Simulation summary

formula  symmetry  system  functional  volume per atom [A^3/atom]  experiment
K2CaZrS4  No. 10  -  PET-MAD-S 1.6 (machine-learned potential)  24.8  -
TiSe2  No. 61  -  MACE-MPA-0 (machine-learned potential)  20.1  TiSe2 (P-3m1): volume = 21.60 Å³/atom (diffraction)
TaNb3CN  No. 8  -  PET-OMat-S (machine-learned potential)  14.1  -
ZrRuRhGa  No. 216  -  PET-OMat-S (machine-learned potential)  15.7  -
AgInTe2  No. 121  under biaxial strain of +0.5% in the (110) plane  PET-MAD-S 1.6 (machine-learned potential)  34.6  unstrained AgInTe2 (I-42d): volume = 33.02 Å³/atom (diffraction)
Mg2CdHgSe4  No. 6  under biaxial strain of +1% in the (100) plane  r2SCAN  29.2  -
ScTi2Al4  No. 139  -  optB88-vdW  17.5  -
Cs2RbMg3H9  R-3m  -  r2SCAN+rVV10  15.8  -
Ni2CuSn  No. 139  under biaxial strain of +2% in the (001) plane  r2SCAN+rVV10  12.8  unstrained Ni2CuSn (Fm-3m): volume = 13.05 Å³/atom (diffraction)
Ti2MoSi  No. 40  -  r2SCAN  15.0  -
galena (PbS)  Fm-3m  -  r2SCAN+SOC  26.5  volume = 25.86 Å³/atom (120 K, diffraction)
scheelite-type YVO4  No. 88  -1% strain applied along the [001] axis  LDA  11.2  unstrained YVO4 (I41/amd): volume = 13.28 Å³/atom (diffraction)